Experimentally, Rb2O (Fm-3m) has a = 6.76 Å (anti-fluorite, 298 K). With optB86b-vdW, we obtain for antifluorite Rb2O a lattice parameter a of 6.733 Å.
Experimentally, SrClF (P4/nmm) has a = 4.126, c = 6.958 Å. Calculations on matlockite-type SrClF in P4/nmm, No. 129 with BLYP yield a lattice parameter a of 4.217 Å and a lattice parameter c of 7.169 Å.
In experiments on CsAu (Pm-3m), a = 4.258 Å (293 K, diffraction). Calculations on B2 CsAu with BLYP yield a lattice parameter a of 4.558 Å.
In experiments on LiCoO2 (R-3m), a = 2.816, c = 14.08 Å (HT-LCO, layered). With PBEsol, we obtain for layered LiCoO2 a lattice parameter a of 2.817 Å and a lattice parameter c of 13.807 Å.
In the lab, MnNiSb (F-43m) shows a = 5.9 Å (C1). With PBEsol, we obtain for half-Heusler MnNiSb in F-43m, No. 216 a lattice parameter a of 5.821 Å.
In experiments on CaPtO3 (Cmcm), a = 3.126, b = 9.92, c = 7.351 Å (diffraction, on the paper's own axes). With r2SCAN+rVV10, we obtain for post-perovskite CaPtO3 a lattice parameter a of 3.133 Å, a lattice constant b of 9.839 Å and a lattice parameter c of 7.330 Å.
In experiments on GdPt2 (Fd-3m), a = 7.577 Å (C15 Cu2Mg type). Calculations on GdPt2 in Fd-3m with B3LYP yield a lattice parameter a of 7.796 Å.
In experiments on ZnCo2O4 (Fd-3m), a = 8.124 Å (spinel). With PBEsol, we obtain for ZnCo2O4 in Fd-3m a lattice parameter a of 8.044 Å.
As measured, TlTiO(PO4) (Pna21) has a = 12.906, b = 6.468, c = 10.519 Å (293 K, diffraction, on the paper's own axes). With revPBE+D3, we obtain for KTP-type TlTiO(PO4) (remark: D3 may have made this false) a lattice parameter a of 13.132 Å, a lattice constant b of 6.615 Å and a lattice parameter c of 10.558 Å.
Experiment gives CsCaCl3 (Pm-3m) a = 5.399 Å (cubic perovskite, 260 K, neutron powder diffraction). With vdW-DF2, we obtain for perovskite CsCaCl3 a lattice parameter a of 5.480 Å.
Calculations on As1 K3 S11 Ta2 in Cc, No. 9 with RPBE (remark: it relaxed far from the starting structure) yield a lattice parameter a of 14.864 Å, a lattice constant b of 14.390 Å, a lattice parameter c of 10.195 Å and a lattice angle β of 99.12 °.
In the lab, I4 Se1 Tl6 (P4/mnc) shows a = 9.18, c = 9.68 Å. Calculations on I4 Se1 Tl6 in P4/mnc, No. 128 with HSE06 yield a lattice parameter a of 9.486 Å and a lattice parameter c of 9.988 Å.
Measurements on Tl2O3 (Ia-3) find a = 10.543 Å (avicennite, diffraction). Calculations on cubic Tl2O3 with HSE06 yield a lattice parameter a of 10.543 Å.
As measured, Ni2 O4 Si1 (Fd-3m) has a = 8.044 Å (spinel, single crystal, single-crystal X-ray diffraction). With PBEsol, we obtain for Ni2 O4 Si1 in Fd-3m, No. 227 a lattice parameter a of 8.015 Å.
Experiment gives Cr2 Hg1 Se4 (Fd-3m) a = 10.737 Å (cubic spinel, 300 K, X-ray diffraction). With PBE0, we obtain for Cr2 Hg1 Se4 in Fd-3m, No. 227 a lattice parameter a of 10.820 Å.
Experiment gives Ga1 Nb4 S8 (F-43m) a = 9.985 Å (293 K, diffraction). Calculations on Ga1 Nb4 S8 in F-43m, No. 216 with B3LYP yield a lattice parameter a of 10.161 Å.
Experimentally, Os2 Si3 (Pbcn) has a = 11.094, b = 8.927, c = 5.551 Å (diffraction, on the paper's own axes). With r2SCAN+D4, we obtain for Os2 Si3 in Pbcn, No. 60 a lattice parameter a of 11.157 Å, a lattice constant b of 8.944 Å and a lattice parameter c of 5.577 Å.
When HfSi (Pnma) is measured, a = 6.889, b = 3.772, c = 5.223 Å (diffraction, on the paper's own axes). With MS2, we obtain for FeB-type HfSi in Pnma a lattice parameter a of 6.838 Å, a lattice constant b of 3.755 Å and a lattice parameter c of 5.201 Å.
As measured, B1 Fe1 O4 Pb1 (Pnma) has a = 7.009, b = 5.941, c = 8.334 Å (293 K, diffraction, on the paper's own axes). With HSE06, we obtain for B1 Fe1 O4 Pb1 in Pnma, No. 62 a lattice parameter a of 7.299 Å, a lattice constant b of 5.995 Å and a lattice parameter c of 8.215 Å.
When S1 Si1 Zr1 (P4/nmm) is measured, a = 3.545, c = 8.058 Å (tetragonal PbFCl type, single crystal, 293 K, single-crystal X-ray diffraction). With MS2, we obtain for S1 Si1 Zr1 in P4/nmm, No. 129 a lattice parameter a of 3.546 Å and a lattice parameter c of 8.083 Å.
When Ag1 Rb2 S4 V1 (Fddd) is measured, a = 5.82, b = 13.359, c = 23.184 Å (diffraction, on the paper's own axes). Calculations on Ag1 Rb2 S4 V1 in Fddd, No. 70 with revTPSS yield a lattice parameter a of 5.770 Å, a lattice constant b of 13.605 Å and a lattice parameter c of 23.596 Å.
In experiments on BaPd2As2 (I4/mmm), a = 4.489, c = 10.322 Å (ThCr2Si2-type tetragonal, single crystal, 300 K, powder X-ray diffraction). Calculations on ThCr2Si2-type BaPd2As2 with vdW-DF2 yield a lattice parameter a of 4.716 Å and a lattice parameter c of 10.900 Å.
In experiments on Ca2 Cu1 O3 (Immm), a = 3.259, b = 3.779, c = 12.239 Å (diffraction, on the paper's own axes). With vdW-DF-cx, we obtain for Ca2 Cu1 O3 in Immm, No. 71 a lattice parameter a of 3.225 Å, a lattice constant b of 3.788 Å and a lattice parameter c of 12.065 Å.
In experiments on BiOI (P4/nmm), a = 4.018, c = 9.168 Å (tetragonal). With vdW-DF3-opt2, we obtain for tetragonal BiOI in P4/nmm, No. 129 a lattice parameter a of 4.009 Å and a lattice parameter c of 9.170 Å.
In experiments on Fe2 Sn1 V1 (Fm-3m), a = 5.959 Å (diffraction). With r2SCAN, we obtain for Fe2 Sn1 V1 in Fm-3m, No. 225 a lattice parameter a of 6.040 Å.
As measured, Bi2Ga4O9 (Pbam) has a = 7.733, b = 8.173, c = 5.823 Å (293 K, diffraction, on the paper's own axes). With r2SCAN+rVV10, we obtain for mullite-type Bi2Ga4O9 a lattice parameter a of 7.914 Å, a lattice constant b of 8.276 Å and a lattice parameter c of 5.886 Å.
Calculations on beta-K3AlF6 in I4/m with r2SCAN yield a lattice parameter a of 13.248 Å and a lattice parameter c of 8.560 Å.
In experiments on Ce1 Sn3 (Pm-3m), a = 4.722 Å (ordered Cu3Au type). Calculations on Ce1 Sn3 in Pm-3m, No. 221 with BEEF-vdW yield a lattice parameter a of 4.776 Å.
Experiment gives BaSe (Fm-3m) a = 6.6 Å (cubic, 298 K). With vdW-DF2, we obtain for NaCl-type BaSe a lattice parameter a of 6.789 Å.
In experiments on RhSb3 (Im-3), a = 9.229 Å. Calculations on skutterudite RhSb3 with BLYP yield a lattice parameter a of 9.576 Å.
Measurements on Au2 Lu1 (I4/mmm) find a = 3.623, c = 8.875 Å (MoSi2 type). With r2SCANh, we obtain for Au2 Lu1 in I4/mmm, No. 139 a lattice parameter a of 3.644 Å and a lattice parameter c of 8.938 Å.
In experiments on NdIr2 (Fd-3m), a = 7.605 Å (C15 Cu2Mg type). Calculations on cubic Laves phase NdIr2 with AM05 yield a lattice parameter a of 7.578 Å.